First-principles data

According to SevenNet-0 (machine-learned potential), cubic BaTiO<sub>3</sub> (#221) (biaxial ε<sub>∥</sub> = -3%, (110) plane) has an energy relative to the unstrained structure of 26.11 meV per atom and a mean in-plane stress (negative in compression) of -11.14 GPa.

According to DFT (PBE), chromium titanium nitride (CrTi<sub>2</sub>N<sub>3</sub>) (#164) has a DOS within ~0.2 eV of E<sub>F</sub> of 0.482 states/eV per atom, a DOS spin polarization near E<sub>F</sub> of 14.20 %, a largest on-site spin moment of 2.279 μ_B, an unscreened plasma energy averaged over polarisation directions of 5.509 eV, a Drude plasma frequency for light polarized in the basal plane of 5.644 eV and a c-axis unscreened plasma energy of 5.230 eV.

At the PBEsol+D3 level, In4As3Sb (Amm2) (-4.5% biaxial strain in the (001) plane, other dimensions held) shows an energy relative to the unstrained structure of 49.89 meV per atom and a mean in-plane stress (negative in compression) of -6.616 GPa.

According to PBE+D3(BJ), MoReS3Te (P3m1) has an average volume per atom of 19.0 A^3/atom.

According to mBJ, wurtzite ZnSe has a calculated E<sub>gap</sub> of 2.94 eV. Experiment gives it a band gap of 2.8 eV (wurtzite).

At the LAK level, Ge1 Hf2 O8 Si1 (#119) shows an electron effective mass of 0.57 mₑ.

At the rev-vdW-DF2 level, Al1 B1 N1 Sb1 (#156) shows a DOS within ~0.2 eV of E<sub>F</sub> of 0.260 states/eV per atom.

According to PW91, TiTa8AlC6 (P-6m2) (remark: doubtful: it includes the strain energy of another functional's geometry) has a ΔE<sub>f</sub> of -0.62 eV per atom.

At the DFT (PBEsol) level, titanium zirconium molybdenum carbide (Ti<sub>2</sub>ZrMoC<sub>4</sub>) (#12) (biaxial ε<sub>∥</sub> = +2.25%, (001) plane) shows a calculated E<sub>gap</sub> of 0.00 eV.

According to hybrid DFT (HSE06), Al3V3N8 (Pm) (remark: doubtful: the step to a band edge, which was taken from another method's bands, may not hold here) has a calculated E<sub>gap</sub> of 1.11 eV.

At the DFT (PBE) level, AgIn intermetallic (#156) (biaxial ε<sub>∥</sub> = +2.4%, (0001) plane) shows a calculated E<sub>gap</sub> of 0.00 eV.

According to PET-OMAD-S (machine-learned potential), LiMg<sub>2</sub>Pt intermetallic (#225) (remark: without LO-TO splitting) has a highest-frequency Γ mode without LO–TO splitting of 358 cm⁻¹.

At the DFT (PBEsol) level, RhCo<sub>4</sub>Ag intermetallic (#174) (biaxial ε<sub>∥</sub> = +3%, (10-10) plane) shows a DOS within ~0.2 eV of E<sub>F</sub> of 0.930 states/eV per atom, a DOS spin polarization near E<sub>F</sub> of -68.65 % and a largest on-site spin moment of 1.880 μ_B.

According to DFT (PBE), Ge1 Se1 Sn1 Te1 (#160) (under uniaxial strain of +3% in the [0001] direction) (remark: without LO-TO splitting) has a highest-frequency Γ mode without LO–TO splitting of 170 cm⁻¹.

At the DFT (PBEsol) level, hafnium oxide (HfO<sub>2</sub>) (#137) (remark: without LO-TO splitting) shows a highest-frequency Γ mode without LO–TO splitting of 674 cm⁻¹. In experiments on HfO2 (monoclinic, P21/c), the highest zone-centre phonon is 774 cm⁻¹ (highest Raman-active mode, Raman spectroscopy).

According to PET-OMat-S (machine-learned potential), C3 Si2 Zr5 (#166) (at a pressure of 3 GPa) has an average volume per atom of 15.4 A^3/atom.

At the EAM (force field) level, WMoAl<sub>10</sub> intermetallic (#149) (biaxial ε<sub>∥</sub> = -1%, (0001) plane) shows an energy relative to the unstrained structure of 1.530 meV per atom and a mean in-plane stress (negative in compression) of -1.510 GPa.

At the DFT (LDA) level, F2 O2 W1 (#26) (biaxial ε<sub>∥</sub> = +1%, (100) plane) shows an average volume per atom of 18.4 A^3/atom.

At the PET-MAD-S 1.6+D3(BJ) (machine-learned potential) level, Ca3 S1 Se2 (#156) shows a B<sub>0</sub> of 53 GPa.

According to DFT (LDA), Sb1 Se4 V1 (#187) (ferromagnetic configuration) has a calculated E<sub>gap</sub> of 0.00 eV.

According to DFT (PBEsol), tin germanide (SnGe) (#186) (under uniaxial strain of +2.4% in the [0001] direction) (remark: without LO-TO splitting) has a highest-frequency Γ mode without LO–TO splitting of 230 cm⁻¹.

At the DFT (PBE) level, Ge3 Pt4 Si1 (#107) shows a ΔE<sub>f</sub> of -0.43 eV per atom.

According to PET-OMat-S (machine-learned potential), YRu2Si2 (I4/mmm) has a lowest optical phonon frequency at Γ (imaginary shown as negative) of 135.3 cm⁻¹.

According to rigid-ion Morse (force field), NiO (Fm-3m) (at 20 GPa) has an average volume per atom of 8.5 A^3/atom. In the lab, NiO (Fm-3m) at ambient pressure shows a volume of 9.08 Å³/atom (diffraction).